With MACE-MPA-0 (machine-learned potential), we obtain for rocksalt SnTe [No. 225] (biaxial ε_∥ = -2%, (001) plane) an elastic strain energy of 9.021 meV per atom and a half-trace of the in-plane stress tensor (compression negative) of -2.322 GPa.
With SevenNet-0 (machine-learned potential), we obtain for hexagonal Au2VCS [No. 187] (remark: doubtful: it relaxed to a cell whose proportions differ from the given one's by over 8%) a lowest ω_opt(Γ) (< 0 if imaginary) of -338.5 cm^-1.
Calculations on a free-standing 2D crystal of WMoS4 with MS2 yield an ionization energy of 5.96 eV.
Calculations on rhombohedral ScBiMn2O6 [No. 146] with PBEsol yield an a-axis length of 5.333 Å, a lattice constant c of 13.83 Å, a mass density of 6.725 g cm⁻³, a mean distance to the closest neighbouring atom of 2.020 Å, a minimum first-shell distance around Sc of 2.112 Å and a longest Sc bond length in the first coordination shell of 2.176 Å.
Calculations on rhombohedral Ga3AlO6 [No. 146] (biaxial ε_∥ = +1.5%, (0001) plane) with PBE0@PBE yield a calculated lowest direct bandgap of 5.138 eV. Experiment gives Al0.5Ga1.5O3 (alloy, monoclinic beta, C2/m) a band gap of 5.15 eV (film, XPS energy loss onset).
With HSE06@PBE, we obtain for hexagonal SiC [No. 186] a calculated E_g of 2.91 eV. When SiC (4H, P63mc) is measured, the band gap is 3.25 eV (300 K).
Calculations on orthorhombic K4Ag2AsBi [No. 38] (biaxial ε_∥ = -1.5%, (001) plane) with PBEsol yield a volume of 31.3 Å3/atom.
With GLLB-SC, we obtain for rhombohedral SrAl2TiO6 [No. 155] (pressurized to 3 GPa) a calculated lowest direct bandgap of 3.484 eV.
With LDA, we obtain for tetragonal Ti2HgO2 [No. 99] (remark: doubtful: it relaxed to a cell whose proportions differ from the given one's by over 8%) a volume of 15.4 Å3/atom.
With GLLB-SC, we obtain for Th3P4-type Hf3N4 a harmonic average of the effective mass of holes over crystal directions of 0.505 m0.
Calculations on MgZnO2 [P4/mmm] (-3% biaxial strain in the (001) plane) with PBEsol yield a lowest ω_opt(Γ) (< 0 if imaginary) of 171.5 cm^-1, a mean clamped-ion dielectric constant of 4.174, a static refractive index n(0) averaged over directions of 2.043 and an optical birefringence (extraordinary minus ordinary) of 0.032.
With PBEsol, we obtain for tetragonal GeSi5N8 [No. 82] (biaxial ε_∥ = +2%, (001) plane) an a-axis length of 6.632 Å, a lattice constant c of 6.405 Å, a mass density of 3.833 g cm⁻³, a mean distance to the closest neighbouring atom of 1.761 Å, a minimum first-shell distance around Ge of 1.844 Å and a longest Ge bond length in the first coordination shell of 1.844 Å.
Calculations on rhombohedral AgAl [No. 166] (biaxial ε_∥ = +2.4%, (0001) plane) with EAM (force field) (remark: doubtful: it relaxed to a cell whose proportions differ from the given one's by over 8%) yield a volume of 17.1 Å3/atom.
Calculations on orthorhombic Na3V4Au [No. 59] with PBE yield an a-axis length of 5.442 Å, a b lattice parameter of 11.37 Å and a lattice constant c of 6.331 Å.
Calculations on monoclinic In5Ga3Te8 [No. 5] (biaxial ε_∥ = +1.6%, (100) plane) with PET-OMAD-S (machine-learned potential) yield a volume of 30.1 Å3/atom.
With PBE, we obtain for orthorhombic SnSi4C5 [No. 44] an a-axis length of 3.189 Å, a b lattice parameter of 16.02 Å, a lattice constant c of 4.520 Å, a mass density of 4.188 g cm⁻³ and a mean distance to the closest neighbouring atom of 1.918 Å.